{"formula": "Hg2Pb3S4Se", "sg": "I-4m2", "xc": "MACE-MPA-0 (machine-learned potential)", "remark": "without LO-TO splitting", "maximum zone-center phonon frequency (no LO-TO splitting) [cm^-1]": 224}
{"formula": "W6Os7", "sg": "R-3m", "case": "lattice parameters set to W6Fe7 values", "xc": "HSEsol", "D(E) averaged from about 0.4 eV below to about 0.4 eV above EF [states/eV per atom]": 0.519}
{"formula": "CdGd3O", "sg": "R-3m", "case": "uniaxial strain ε = -3% along [0001]", "xc": "HISS", "calculated E_gap [eV]": 0.00}
{"formula": "SiSSe", "sg": "P21/c", "case": "uniaxial strain ε = +1% along [001]", "xc": "HSE06+D3", "strong-absorption edge at α = 10 × 10⁴ cm⁻¹ [eV]": 4.366, "reflectance R at λ = 589 nm [%]": 14.75, "n at 589 nm": 2.247, "extinction coefficient κ (λ = 589 nm)": 0.000, "n at 193 nm": 2.890, "extinction coefficient κ (λ = 193 nm)": 1.073}
{"formula": "K2NiF4-type Ca2GeO4", "sg": "I4/mmm", "case": "-1.5% biaxial strain in the (001) plane", "xc": "DFT (PBEsol)", "conduction-band effective mass [m₀]": 0.44}
{"formula": "ScTiPbN", "sg": "P63mc", "xc": "DFT (r2SCAN)", "volume per atom [Å3/atom]": 16.2}
{"formula": "Ta2TiSi3C6", "sg": "P3m1", "case": "+2% (11-20) biaxial strain", "xc": "DFT (PBEsol)", "calculated E_gap [eV]": 0.00}
{"formula": "VAg3", "sg": "I4/mmm", "xc": "mBEEF", "remark": "not the ground state", "total magnetic moment per atom [μB per atom]": 0.73}
{"formula": "CdTiO3", "sg": "Pnma", "experiment": "band gap 2.8 eV (powder, diffuse reflectance)", "xc": "GW (G₀W₀@PBE)", "calculated direct band gap [eV]": 3.668, "median optical transition energy [eV]": 6.895}
{"formula": "In5AsSb4", "sg": "I-4", "xc": "DFT (LDA)", "volume per atom [Å3/atom]": 32.7}
{"formula": "Cs4Ca4AsPSb2", "sg": "Aem2", "case": "at 4.5 GPa", "xc": "DFT (PBEsol)", "remark": "doubtful", "orientationally averaged effective hole mass (harmonic average) [m₀]": 1.084}
{"formula": "C10H8Br2F2Sb2Pt", "sg": "P-1", "xc": "DFT (r2SCAN)", "remark": "doubtful: it includes the strain energy of another functional's geometry", "E_form [eV atom⁻¹]": -0.06}
{"formula": "MgZnSi2O6", "sg": "P3m1", "xc": "hybrid DFT (HSE06)", "calculated direct band gap [eV]": 2.885, "median optical transition energy [eV]": 12.38}
{"formula": "Hf2NbMn3", "sg": "R-3m", "xc": "PBEsol+DMFT", "largest screened d-shell local moment in the paramagnetic phase [Bohr magnetons]": 1.127, "highest instantaneous on-site magnetic moment of the d electrons [Bohr magnetons]": 2.350, "quasiparticle mass enhancement 1/Z": 2.249}
{"formula": "ScPtAuAl", "sg": "F-43m", "xc": "r2SCAN+D3(BJ)-ATM", "D(E) averaged from about 0.2 eV below to about 0.2 eV above EF [states/eV per atom]": 0.431, "Fermi-surface average of vF [10⁵ m/s]": 7.678}
{"formula": "zinc-blende MgSe", "sg": "F-43m", "case": "-1.5% biaxial strain in the (001) plane", "experiment": "unstrained MgSe (zinc blende, F-43m): band gap 4.05 eV (300 K)", "xc": "DFT (PBEsol)", "calculated E_gap [eV]": 2.53}
{"formula": "CsK2RhO2", "sg": "I4/mmm", "case": "+3% (001) biaxial strain", "xc": "hybrid DFT (HSE06)", "total magnetic moment per atom [μB per atom]": 0.33}
{"formula": "SbOCl", "sg": "P4/nmm", "case": "lattice parameters set to SbOBr values", "xc": "mTASK", "strong-absorption edge at α = 10 × 10⁴ cm⁻¹ [eV]": 4.593, "reflectance R at λ = 589 nm [%]": 14.39, "n at 589 nm": 2.223, "extinction coefficient κ (λ = 589 nm)": 0.000, "n at 193 nm": 2.490, "extinction coefficient κ (λ = 193 nm)": 1.353}
{"formula": "TiZnAl", "sg": "P63/mmc", "case": "+2% uniaxial strain along [1-100], other dimensions held", "xc": "DFT (r2SCAN)", "average nearest-neighbor distance [Å]": 2.604, "shortest Zn–neighbor distance in the first coordination shell [Å]": 2.473, "d_max from Zn to its first coordination shell [Å]": 2.492}
{"formula": "Ni2Pd4Cu3Sn3", "sg": "P3m1", "case": "at 6 GPa", "xc": "rVV10", "D(E) averaged from about 0.4 eV below to about 0.4 eV above EF [states/eV per atom]": 0.462}
{"formula": "FeBr3", "sg": "R-3", "case": "under an applied pressure of 0.5 GPa", "xc": "r2SCAN+rVV10", "total magnetic moment per atom [μB per atom]": 0.00}
{"formula": "Cs2Li2HfS4", "sg": "C222", "xc": "DFT (r2SCAN)", "orientationally averaged effective hole mass (harmonic average) [m₀]": 1.379}
{"formula": "ScBN2", "sg": "P3m1", "xc": "WC", "calculated E_gap [eV]": 1.97}
{"formula": "Fe6InSb", "sg": "P4/mmm", "case": "+3.6% (001) biaxial strain", "xc": "DFT (PBEsol)", "E(ε) − E(0) [meV/atom]": 10.34, "mean in-plane stress (negative in compression) [GPa]": 2.386}
{"formula": "CaLaPd2As2", "sg": "P-3m1", "case": "under biaxial strain of -2.25% in the (0001) plane, other dimensions fixed", "xc": "BEEF-vdW", "D(E) averaged from about 0.2 eV below to about 0.2 eV above EF [states/eV per atom]": 0.241}
{"formula": "Cd2Mg6S5Te3", "sg": "P3m1", "case": "+1% (0001) biaxial strain", "xc": "B3LYP", "calculated E_gap [eV]": 1.80}
{"formula": "Nb3ZrSi2Sn2", "sg": "P-6m2", "xc": "HSEsol", "remark": "doubtful", "D(E) averaged from about 0.4 eV below to about 0.4 eV above EF [states/eV per atom]": 0.407}
{"formula": "MoWSi4", "sg": "P4/nmm", "case": "+1% biaxial strain in the (001) plane", "xc": "TM", "volume per atom [Å3/atom]": 13.5}
{"formula": "KAgCl3", "sg": "C2/c", "xc": "PET-OMat-S (machine-learned potential)", "remark": "doubtful: it relaxed to a cell whose proportions differ from the given one's by over 8%", "ΘD (elastic) [K]": 140.5}
{"formula": "InYAl2N4", "sg": "P3m1", "xc": "PET-OMat-S (machine-learned potential)", "volume per atom [Å3/atom]": 13.8}
{"formula": "C6H22Br4N2Sn", "sg": "P-1", "case": "under an applied pressure of 4 GPa", "xc": "HSE06+D3(BJ)", "conduction-band effective mass [m₀]": 1.02}
{"formula": "WCr3P6Sb2", "sg": "Cm", "xc": "DFT (r2SCAN)", "volume per atom [Å3/atom]": 15.1}